orthorhombic indium(II) sulfide by HSE06 => calculated minimum direct band gap 2.42 eV; vs experimental value: smallest direct gap 2.58 eV (orthorhombic, single crystal, 10 K, optical absorption)
Rb4CaBr6 (R-3c) by HSE06 => calculated minimum direct band gap 5.45 eV
Na₄UMo₄O₁₆ (sodium uranium molybdenum oxide) (I4₁/a, #88) by HSE06 => calculated minimum direct band gap 2.99 eV
Cs₂S₂O₆ (caesium dithionate) (P6₃mc, #186) by HSE06 => calculated minimum direct band gap 7.05 eV
CuPt-ordered AsGa₂P (R3m, #160) by HSE06 => calculated minimum direct band gap 1.81 eV, calculated band gap including spin-orbit coupling 1.71 eV, volumetric mass density 4.71 g/cm3, energy relative to the most stable decomposition products 11 meV per atom; vs experimental value: AsGa2P (alloy, F-43m): band gap 2.0 eV (300 K); GaP0.5As0.5 (alloy, F-43m): smallest direct gap 2.04 eV (polycrystal, 1e+17 carriers per cm³, 300 K, electroreflectance)
K₂Hg₂NiBr₈ (potassium mercury nickel bromide) (C2/m, #12) by HSE06 => calculated minimum direct band gap 2.74 eV, calculated band gap including spin-orbit coupling 2.73 eV
WMo₂O₆ (tungsten molybdenum oxide) (P4₂/mnm, #136) by HSE06 => calculated minimum direct band gap 0.51 eV
SrAlTaO₅ (strontium aluminum tantalum oxide) (C2/c, #15) by HSE06 => calculated minimum direct band gap 5.63 eV
Sr₄CaCl₁₀ (strontium calcium chloride) (R3̄m, #166) by HSE06 => calculated minimum direct band gap 6.66 eV, calculated band gap including spin-orbit coupling 6.47 eV, volumetric mass density 2.95 g/cm3, energy relative to the most stable decomposition products 13 meV per atom
AgHg₂AlS₄ (silver mercury aluminum sulfide) (I4̄2m, #121) by HSE06 => calculated minimum direct band gap 1.58 eV, calculated band gap including spin-orbit coupling 1.56 eV, volumetric mass density 5.84 g/cm3, energy relative to the most stable decomposition products 5 meV per atom
ZnHfN₂ (zinc hafnium nitride) (Pna2₁, #33) by HSE06 => calculated minimum direct band gap 4.26 eV, calculated band gap including spin-orbit coupling 3.64 eV, volumetric mass density 8.37 g/cm3, energy relative to the most stable decomposition products 64 meV per atom
BaLu₂O₄ (barium lutetium oxide) (Pnma, #62) by HSE06 => calculated minimum direct band gap 4.69 eV
Zn₂Mo₃O₈ (zinc molybdenum oxide) (P6₃mc, #186) by HSE06 => calculated minimum direct band gap 2.92 eV, calculated band gap including spin-orbit coupling 2.92 eV; vs experimental value: smallest direct gap 1.9 eV (single crystal, photoelectrochemical photocurrent spectrum), band gap 1.75 eV (polar hexagonal A2Mo3O8 (kamiokite type), single crystal, optical transmittance)
arsenopyrite (iron arsenide sulfide) by HSE06 => calculated minimum direct band gap 1.66 eV; vs experimental value: band gap 0.78 eV
BaHI (barium hydride iodide) (P4/nmm, #129) by HSE06 => calculated minimum direct band gap 3.65 eV, calculated band gap including spin-orbit coupling 3.53 eV, volumetric mass density 5.02 g/cm3, energy relative to the most stable decomposition products -40 meV per atom; vs experimental value: density 4.8 g/cm³ (PbClF type, 298 K)
AgZn₂InTe₄ (silver zinc indium telluride) (I4̄, #82) by HSE06 => calculated minimum direct band gap 1.34 eV, calculated band gap including spin-orbit coupling 1.07 eV
As₄GeSnZn₂ (I4̄, #82) by HSE06 => calculated minimum direct band gap 0.83 eV, volumetric mass density 5.35 g/cm3, energy relative to the most stable decomposition products 5 meV per atom
GaAsSe (Pbam) by HSE06 => calculated minimum direct band gap 1.96 eV
Cs2LiPSe4 (Fddd) by HSE06 => calculated minimum direct band gap 2.86 eV, calculated band gap including spin-orbit coupling 2.86 eV
Ba₂YInTe₅ (barium yttrium indium telluride) (Cmc2₁, #36) by HSE06 => calculated minimum direct band gap 1.40 eV, calculated band gap including spin-orbit coupling 1.14 eV; vs experimental value: band gap 1.36 eV (powder, diffuse reflectance)
Li₃LaAs₂ (lithium lanthanum arsenide) (P3̄m1, #164) by HSE06 => calculated minimum direct band gap 1.36 eV
InTaO₄ (indium orthotantalate) (C2/m, #12) by HSE06 => calculated minimum direct band gap 5.75 eV, volumetric mass density 7.02 g/cm3, energy relative to the most stable decomposition products 31 meV per atom
AlGeSe (R-3m) by HSE06 => calculated minimum direct band gap 1.43 eV
Ag₂ZnGaF₇ (silver zinc gallium fluoride) (Imma, #74) by HSE06 => calculated minimum direct band gap 3.57 eV